C15 CaPd2 [Fd-3m], at 4.5 GPa / PBE / average volume per atom: 18.5 A^3/atom
ordered Si₀.₅Sn₀.₅ [P6₃mc] / PBEsol / average volume per atom: 26.9 A^3/atom
AlN [Fm-3m], -1% biaxial strain in the (111) plane / r2SCAN / average volume per atom: 8.1 A^3/atom; vs experiment: unstrained AlN (P63mc): volume 10.43 Å³/atom (diffraction)
ordered Mg₀.₂₅Zn₀.₇₅Se₀.₅Te₀.₅ [P3m1] / PET-OMat-S (machine-learned potential) / average volume per atom: 27.6 A^3/atom
ordered ZnSe₀.₅Te₀.₅ [P3m1] / SCAN / average volume per atom: 25.2 A^3/atom
ordered Ta₀.₅Nb₀.₅As₀.₅P₀.₅ [Imm2], -2.4% (100) biaxial strain / PBEsol / average volume per atom: 15.9 A^3/atom
Al₂SnO₅ (aluminum tin oxide) [Pnma] / PBE / average volume per atom: 12.1 A^3/atom
Mo₃ReS₈ (molybdenum rhenium sulfide) [Pmm2], +1.6% (010) biaxial strain / rev-vdW-DF2 / average volume per atom: 18.2 A^3/atom
Ga₆N₅P [P6̄m2] / PBE+D3(BJ) / average volume per atom: 16.9 A^3/atom
MgO (magnesium oxide) [P4/nmm] / r2SCAN+rVV10 / average volume per atom: 15.5 A^3/atom; vs experiment: MgO (Fm-3m): volume 9.34 Å³/atom (300 K, diffraction)
ScInSi2O7 [C2], +1% uniaxial strain along [010] / PBE / average volume per atom: 12.2 A^3/atom
Sr₂SnPbO₆ (strontium tin lead oxide) [Pmm2] / PBEsol / average volume per atom: 14.4 A^3/atom
Mg-In compound MgIn₃ [Pm3̄m] / CHGNet 0.3.0 (machine-learned potential) / average volume per atom: 25.8 A^3/atom
ordered InSe₀.₅S₀.₅ [P6̄m2] / PET-OMat-S+D3(BJ) (machine-learned potential) / average volume per atom: 27.8 A^3/atom
Hf₃ZrTi₂N₆ (hafnium zirconium titanium nitride) [P1̄], +0.8% (001) biaxial strain / r2SCAN / average volume per atom: 11.2 A^3/atom
fluorite-type NiSi₂ / PBEsol / average volume per atom: 13.1 A^3/atom; vs experiment: volume 13.17 Å³/atom (diffraction)